Calculated properties

Zn3Cd2Se3TeS (Cm) was studied in PET-OMat-S (machine-learned potential), where its compression modulus equals 48 GPa.

HfNb2WN4 (Pmm2) was studied in MS-B86bl (remark: doubtful: it includes the strain energy of another functional's geometry), where its enthalpy of formation equals -0.87 eV/atom.

Within r2SCAN meta-GGA, GaW2C (P63/mmc) is found to have a DOS near EF (about ±0.2 eV) of 0.503 states/eV per atom.

Al4Si (I4/m) was studied in GGA-PBEsol, where its e-ph resistivity at room temperature (I ∥ ab) equals 5.609 μΩ-cm, its 300 K lattice-scattering resistivity along c equals 5.350 μΩ-cm, its EPC constant λ equals 0.726 and its electronic mean free path at room temperature equals 10.19 nm.

Within r2SCAN meta-GGA, BaLaCuO4 (I4mm) (+3% biaxial strain in the (001) plane, other dimensions held) is found to have an avg. NN distance rNN of 2.182 Å and a min. Cu–1NN distance of 1.972 Å.

Within PET-OMat-S (machine-learned potential), ZnNiRuY2 (Imm2) is found to have an enthalpy of formation of -0.43 eV/atom.

Within GGA-PBEsol, SnCa2S3 (P-3m1) is found to have a compression modulus of 61 GPa.

Au2RuCo (I-4m2) was studied in r2SCAN meta-GGA, where its DOS near EF (about ±0.2 eV) equals 0.633 states/eV per atom, its average band velocity magnitude at EF equals 3.734 10⁵ m/s, its spin polarization near the Fermi level equals -61.24 % and its maximum site-projected spin moment equals 2.205 μ_B.

Within HSE06 hybrid DFT, MgBaB2O5 (C2) ((100) biaxial strain, ε = -0.5%) is found to have an atomic volume of 13.2 Å3/atom.

Within r2SCAN meta-GGA, ZrRhSb (F-43m) (+1.5% biaxial strain in the (110) plane, other dimensions held) is found to have a strain energy of 9.362 meV per atom and a mean in-plane stress (negative in compression) of 4.760 GPa.

InTe (R3m) (-4.5% biaxial strain in the (0001) plane) was studied in DFT-LDA, where its atomic volume equals 32.4 Å3/atom. Measurements on unstrained InTe (Fm-3m) find a volume of 29.22 Å³/atom (diffraction).

Within PBEsol+DMFT, Cu2PbO3 (Cmmm) (with the lattice vectors of BaCu2O3) is found to have a largest long-lived d-shell local moment in the paramagnetic state of 0.786 μ_B and a maximum instantaneous local moment of a d shell of 0.923 μ_B.

AcCsTeSe (R3m) was studied in HISS, where its theoretical direct gap Eg,dir equals 3.299 eV.

CuAgAsO4 (I-4) was studied in r2SCAN meta-GGA, where its a-axis length equals 5.667 Å, its length of lattice vector c equals 5.892 Å, its calculated density equals 5.446 g/cc, its avg. NN distance rNN equals 1.832 Å, its min. O–1NN distance equals 1.700 Å and its longest O bond length in the first coordination shell equals 1.700 Å.

Nb3Ru6InGa2 (Immm) was studied in r²SCAN+SOC, where its enthalpy of formation equals -0.51 eV/atom.

Zn3HgCd3Te7 (R3m) was studied in GGA-PBEsol, where its atomic volume equals 31.5 Å3/atom.

Within HSE06 hybrid DFT, TlCuO2 (R-3m) is found to have an atomic volume of 15.1 Å3/atom.

W4Cr (I4/m) was studied in SevenNet-l3i5 (machine-learned potential), where its enthalpy of formation equals 0.02 eV/atom.

CdScAlSe3Te (P1) was studied in MACE-MPA-0 (machine-learned potential), where its atomic volume equals 30.4 Å3/atom.

Within DD-RSH-CAM, 3R-MoS2 (R3m) (at 4 GPa) is found to have a theoretical direct gap Eg,dir of 2.247 eV.

AlCd3ScO6 (R3m) (at 4 GPa) was studied in r²SCAN+rVV10, where its theoretical energy gap equals 1.11 eV.

Au3In (Pmm2) (on the lattice of Au3Ag) was studied in MS-PBEl, where its DOS near EF (about ±0.2 eV) equals 0.317 states/eV per atom and its average band velocity magnitude at EF equals 9.402 10⁵ m/s.

Within r²SCAN+D3(BJ), NiAs-type barium oxide is found to have an atomic volume of 20.3 Å3/atom.

Fe2RuAl3 (P4/mmm) was studied in WC, where its theoretical energy gap equals 0.00 eV.